compound; space group; case; functional; remark; result; observed
IrPtGe2; Pmc21; -; DFT (LDA); -; electronic density of states near the Fermi level (within about 0.2 eV) 0.170 states/eV per atom; -
tetragonal Lu2AgGa; P4/mmm; external pressure of 6 GPa; PW91; -; electronic density of states near the Fermi level (within about 0.2 eV) 0.520 states/eV per atom; -
trigonal CoAg; P3m1; under biaxial strain of -1% in the (0001) plane; optB88-vdW; -; "electronic density of states near the Fermi level (within about 0.2 eV) 0.601 states/eV per atom; Fermi velocity averaged over the Fermi surface 4.653 10⁵ m/s; degree of spin polarisation around E_F -49.75 %; maximum local spin moment 1.658 Bohr magnetons"; -
AgCu3Ni2Sn2; Pmm2; -; LAK; -; electronic density of states near the Fermi level (within about 0.2 eV) 0.410 states/eV per atom; -
C49-titanium disilicide; -; +3% shear, axes [100] and [010]; DFT-r2SCAN; -; electronic density of states near the Fermi level (within about 0.2 eV) 0.236 states/eV per atom; -
WVN2; P63/mmc; -; PW91; -; electronic density of states near the Fermi level (within about 0.2 eV) 0.272 states/eV per atom; -
orthorhombic PtSi; Pnma; +1% uniaxial strain along [010]; DFT-PBEsol; -; "electronic density of states near the Fermi level (within about 0.2 eV) 0.226 states/eV per atom; E_strain 0.841 meV/atom; uniaxial tensile stress (negative in compression) 1.711 GPa"; -
BaTi2HfO6; R32; at 6 GPa; BLYP; -; "electronic density of states near the Fermi level (within about 0.2 eV) 0.409 states/eV per atom; degree of spin polarisation around E_F 38.35 %; maximum local spin moment 0.566 Bohr magnetons"; -
rhombohedral TiMoC; R3m; -; DFT-PBE; -; "electronic density of states near the Fermi level (within about 0.2 eV) 0.738 states/eV per atom; Fermi velocity averaged over the Fermi surface 2.553 10⁵ m/s; ħω_p (directional average) 3.314 eV; unscreened plasma energy in the basal plane 3.212 eV; bare c-axis plasma frequency ω_p,c 3.508 eV; mean ρ_0 × λ over crystal directions 13.71 10⁻¹⁶ Ω m²"; -
monoclinic ordered NiSn0.75Si0.25; Pm; under biaxial strain of -1.5% in the (010) plane; DFT-PBEsol; -; "electronic density of states near the Fermi level (within about 0.2 eV) 0.304 states/eV per atom; E_strain 2.446 meV/atom; direction-averaged in-plane stress σ_ip (positive for tension) -1.187 GPa"; -
cubic AuCu; Pm-3m; -; DFT (LDA); -; electronic density of states near the Fermi level (within about 0.2 eV) 0.322 states/eV per atom; -
tetragonal Co2CuAl2; I4/mmm; -; DFT (LDA); -; "electronic density of states near the Fermi level (within about 0.2 eV) 0.788 states/eV per atom; degree of spin polarisation around E_F -54.67 %; maximum local spin moment 1.246 Bohr magnetons"; -
tetragonal TiTaCo2; P4/mmm; -; DFT-PBEsol; -; "electronic density of states near the Fermi level (within about 0.2 eV) 0.862 states/eV per atom; Fermi velocity averaged over the Fermi surface 2.672 10⁵ m/s"; -
trigonal Sn2Ga2S5; P-3m1; -; DFT (LDA); -; "electronic density of states near the Fermi level (within about 0.2 eV) 0.186 states/eV per atom; c11 -26.06 GPa; c12 162.1 GPa; c13 32.17 GPa; c33 65.08 GPa; c44 -2.64 GPa"; -
monoclinic Ti3PtSi4; Pm; under biaxial strain of +1.5% in the (001) plane; DFT-PBE; -; "electronic density of states near the Fermi level (within about 0.2 eV) 0.645 states/eV per atom; E_strain 3.730 meV/atom; direction-averaged in-plane stress σ_ip (positive for tension) 2.521 GPa"; -
cubic ordered Hf0.25Zr0.75C; Pm-3m; under biaxial strain of -1.2% in the (110) plane; RPBE; -; electronic density of states near the Fermi level (within about 0.2 eV) 0.140 states/eV per atom; -
orthorhombic Ni2GaSb; Pmn21; -; DFT-PBEsol; -; electronic density of states near the Fermi level (within about 0.2 eV) 0.314 states/eV per atom; -
tetragonal BaPd2As2; P4/mmm; -; DFT-PBE; -; electronic density of states near the Fermi level (within about 0.2 eV) 0.386 states/eV per atom; -
tetragonal K2HgSnI6; P4/mmm; -; MS2; -; electronic density of states near the Fermi level (within about 0.2 eV) 0.144 states/eV per atom; -
HoOs2Ge2; I4/mmm; -; DFT-PBEsol; -; "electronic density of states near the Fermi level (within about 0.2 eV) 1.338 states/eV per atom; degree of spin polarisation around E_F -52.13 %; maximum local spin moment 3.620 Bohr magnetons"; -
hexagonal BeAl; P-6m2; external pressure of 16 GPa; DFT-PBEsol; -; "electronic density of states near the Fermi level (within about 0.2 eV) 0.377 states/eV per atom; Fermi velocity averaged over the Fermi surface 11.45 10⁵ m/s"; -
tetragonal copper gallium oxide; P4mm; -; DFT-r2SCAN; -; "electronic density of states near the Fermi level (within about 0.2 eV) 0.344 states/eV per atom; Fermi velocity averaged over the Fermi surface 5.311 10⁵ m/s"; -
orthorhombic BePbSeS; Pmm2; lattice fixed to that of BeCdSeS; BLYP; -; electronic density of states near the Fermi level (within about 0.2 eV) 0.068 states/eV per atom; -
tetragonal perovskite SRO; I4/mcm; under biaxial strain of -0.8% in the (001) plane; DFT-PBE; -; "electronic density of states near the Fermi level (within about 0.2 eV) 0.443 states/eV per atom; degree of spin polarisation around E_F -30.84 %; maximum local spin moment 1.280 Bohr magnetons; E_strain 1.715 meV/atom; direction-averaged in-plane stress σ_ip (positive for tension) -2.402 GPa"; unstrained SrRuO3 (Pnma): ordered moment 1.4 μB (for Ru, neutron powder diffraction)
hexagonal NbPBr; P-6m2; -; vdW-DF-C09; -; electronic density of states near the Fermi level (within about 0.2 eV) 0.458 states/eV per atom; -
NaY2ScS4; C2/m; -3% uniaxial strain along [010]; DFT-r2SCAN; doubtful: the average over energy may be far from the value at the Fermi level itself, and can even change the other way; electronic density of states near the Fermi level (within about 0.2 eV) 0.344 states/eV per atom; -
rhombohedral CoNiO2; R-3m; under biaxial strain of -2.4% in the (0001) plane; DFT-PBE; -; "electronic density of states near the Fermi level (within about 0.2 eV) 0.560 states/eV per atom; Fermi velocity averaged over the Fermi surface 1.515 10⁵ m/s; degree of spin polarisation around E_F -99.81 %; maximum local spin moment 2.353 Bohr magnetons; E_strain 6.784 meV/atom; direction-averaged in-plane stress σ_ip (positive for tension) -5.078 GPa"; -
tetragonal NiCuAl2; P4/mmm; under biaxial strain of -1% in the (100) plane; DFT-PBE; -; "electronic density of states near the Fermi level (within about 0.2 eV) 0.228 states/eV per atom; Fermi velocity averaged over the Fermi surface 9.284 10⁵ m/s; E_strain 0.937 meV/atom; direction-averaged in-plane stress σ_ip (positive for tension) -0.977 GPa"; -
trigonal SbBN2; P3m1; -; vdW-DF; -; "electronic density of states near the Fermi level (within about 0.2 eV) 0.289 states/eV per atom; Fermi velocity averaged over the Fermi surface 3.526 10⁵ m/s"; -
rhombohedral ordered Ge0.25Sn0.75C; R3m; -; optB88-vdW; -; electronic density of states near the Fermi level (within about 0.2 eV) 0.180 states/eV per atom; -
tetragonal WGeSi; I4mm; +3% equibiaxial strain in (001), other strain components zero; DFT-PBEsol; -; "electronic density of states near the Fermi level (within about 0.2 eV) 0.157 states/eV per atom; Fermi velocity averaged over the Fermi surface 4.575 10⁵ m/s; E_strain 38.09 meV/atom; direction-averaged in-plane stress σ_ip (positive for tension) 13.43 GPa"; -
Pb2NbTiO6; P4/mmm; +2% uniaxial strain along [110]; DFT-PBE; -; "electronic density of states near the Fermi level (within about 0.2 eV) 0.255 states/eV per atom; maximum local spin moment 0.001 Bohr magnetons; E_strain 2.579 meV/atom; uniaxial tensile stress (negative in compression) 3.361 GPa"; -